Calculated properties

rhombohedral Na2HfMoO6 in R3, under uniaxial strain of +1.5% in the [1-100] direction / GGA-PBEsol / cell volume per atom 11.9 Å³/atom
ZrSnO4 in Cmmm, -1% biaxial strain in the (010) plane / rigid-ion Morse (force field) / strain energy per atom 4.790 meV/atom / mean biaxial stress (tension positive) -6.323 GPa
Sn3SiO8 in Immm, +2.25% biaxial strain in the (001) plane, other dimensions held / GGA-PBE / strain energy per atom 17.15 meV/atom / mean biaxial stress (tension positive) 9.835 GPa
rhombohedral ordered ScIn0.5Al0.5O3 in R3 / DFT-LDA / electron band mass 0.53 m_e
trigonal CSi3 in P3m1 / GGA-PBE / softest optical mode frequency at q = 0 (negative if unstable) 135.5 1/cm
cubic K3CrF6 in Fm-3m / PBE+U / lattice parameter a 8.906 Å [experiment: a = 8.54 Å (cubic, X-ray powder diffraction)]
monoclinic Pt2NiCu3 in Cm, -3% biaxial strain parallel to (001) / LAK / calculated electronic band gap 0.00 eV
tetragonal Ca2HfSnO6 in I4/m / GGA-PBE / ΔHf -2.78 eV per atom
trigonal ordered Mg0.5Zn0.5Te in P3m1 / GGA-PBEsol / softest optical mode frequency at q = 0 (negative if unstable) 35.16 1/cm
Cu4CrMn3O8 in R-3m / PBE+U / ΔHf -1.58 eV per atom
trigonal Si2CGe in P3m1, +3% biaxial strain parallel to (0001) / PET-OMAD-S (machine-learned potential) / cell volume per atom 15.5 Å³/atom
trigonal ordered In0.75Ga0.25Se0.5S0.5 in P3m1, -1% biaxial strain parallel to (0001) / HSE06@PBE / calculated minimum direct energy gap 1.453 eV
cubic Fe3AlSi in Pm-3m / PET-OMat-S (machine-learned potential) (remark: without LO-TO splitting) / highest-frequency Γ mode without LO–TO splitting 623 1/cm
orthorhombic Ag6AlSb in Pmm2, uniaxial ε_[010] = +2%, ε⊥ = 0 / PET-OMAD-S (machine-learned potential) / strain energy per atom 2.298 meV/atom / uniaxial tensile stress (negative in compression) 2.019 GPa
tetragonal Pb2HfNbO6 in P4/mmm / SevenNet-l3i5 (machine-learned potential) / softest optical mode frequency at q = 0 (negative if unstable) -82.75 1/cm
monoclinic SiC in Cm / rSCAN / N(E) within ~0.2 eV of EF 0.201 states/eV per atom
tetragonal Sr2HfRuO6 in P4/mcc / GGA-PBE / N(E) within ~0.4 eV of EF 0.273 states/eV per atom / spin polarization near EF -52.03 % / largest local spin magnetic moment μ_spin 1.397 μB
ordered Cd0.5Zn0.5Br2, nanosheet / HSE / electron affinity 3.46 eV
cubic TlSnF3 in Pm-3m, at 3 GPa / SevenNet-l3i5 (machine-learned potential) / cell volume per atom 19.7 Å³/atom
Ti2V2Si3Ge in Pmmm / PET-OMat-S (machine-learned potential) (remark: without LO-TO splitting) / highest-frequency Γ mode without LO–TO splitting 414 1/cm
monoclinic HfV3Si3Ge in Pm / GGA-PBE / average distance from the V site to its 7 nearest neighbors 2.579 Å
monoclinic Li2IrO3 in C2/m / vdW-DF-cx / largest local spin magnetic moment μ_spin 0.542 μB [experiment: Li2IrO3 (Fddd): ordered moment 0.47 μB (for Ir, for a moment that rotates on an ellipse, at 5.6 K, by neutron diffraction, on a powder)]
trigonal Se in P3121, +1.5% biaxial strain in (0001), no Poisson relaxation / PBE+D3(BJ) / mean nearest-neighbor separation 2.439 Å / shortest center-to-vertex distance in the Se coordination polyhedron 2.439 Å / longest center-to-vertex distance in the Se coordination polyhedron 2.439 Å
monoclinic CoPdGe2 in P21, -2% biaxial strain parallel to (001) / GGA-PBEsol / cell volume per atom 13.8 Å³/atom
hexagonal WNbS2Se2 in P-6m2 / PBE+D3(BJ) / ΔHf -0.85 eV per atom
orthorhombic CuGaCd in Pmmm / DFT-LDA / softest optical mode frequency at q = 0 (negative if unstable) 52.62 1/cm
NiSe in P42/mmc, +3% uniaxial strain along [001], other dimensions held / LDA+SOC (remark: doubtful: the average over energy may be far from the value at the Fermi level itself, and can even change the other way) / N(E) within ~0.2 eV of EF 0.812 states/eV per atom
B2PN, sheet, +1.5% biaxial strain in its plane / WC / strain energy per atom 11.60 meV/atom / mean in-plane 2D stress (positive = tensile) 3.411 N/m
HfZrSnGeO8 in I-4 / MACE-MPA-0 (machine-learned potential) / cell volume per atom 11.3 Å³/atom
hexagonal Al3Ge in P63/mmc, same cell size and shape as Ga3Ge / GGA-PBEsol / N(E) within ~0.2 eV of EF 0.491 states/eV per atom
Cu3Se2Te in P3m1, +2% biaxial strain in the (0001) plane / GGA-PBEsol / lattice parameter a 4.048 Å / c lattice constant 17.69 Å / crystal density 6.299 g/cm^3 / mean nearest-neighbor separation 2.444 Å / shortest center-to-vertex distance in the Cu coordination polyhedron 2.372 Å / longest center-to-vertex distance in the Cu coordination polyhedron 2.754 Å
Sc2ZnPb in P4/mmm / SevenNet-l3i5 (machine-learned potential) / ΔHf -0.38 eV per atom